{"formula": "HfSSe", "sg": "P2/m", "case": "sheet, 2 layers", "xc": "HSE06@PBE", "calculated electronic band gap [eV]": 1.45}
{"formula": "(0001) Bi2O3 surface", "sg": "R-3c", "case": "film 4.6 angstroms in thickness", "xc": "HSE06@PBE", "calculated electronic band gap [eV]": 2.86, "experimental value": "bulk Bi2O3 (P21/c): band gap 2.8 eV (approximate)"}
{"formula": "Sr6Ca3La5", "sg": "Pm", "xc": "WC", "calculated electronic band gap [eV]": 0.00}
{"formula": "Hf2SSe3", "sg": "Pm", "case": "2D sheet, 2-layer-thick film", "xc": "HSE06@PBE", "calculated electronic band gap [eV]": 1.39, "experimental value": "bulk Hf2SSe3 (alloy, P-3m1): band gap 1.35 eV (300 K, optical absorption edge)"}
{"formula": "KNaTe", "sg": "Pnma", "xc": "PBEsol", "calculated electronic band gap [eV]": 1.85}
{"formula": "(1 1 0) cubic CdSe surface", "sg": "F-43m", "case": "film 12.9 angstroms in thickness", "xc": "PBEsol", "calculated electronic band gap [eV]": 1.12, "experimental value": "bulk CdSe (sphalerite, F-43m): band gap 1.7 eV (300 K, direct)"}
{"formula": "Sc3AlN4", "sg": "Pm-3m", "xc": "HSE03", "calculated electronic band gap [eV]": 1.25}
{"formula": "(0 1 0) alpha-SnS surface", "case": "film 8.1 angstroms in thickness", "xc": "PBE", "calculated electronic band gap [eV]": 1.07, "experimental value": "bulk SnS (Pnma): band gap 1.07 eV"}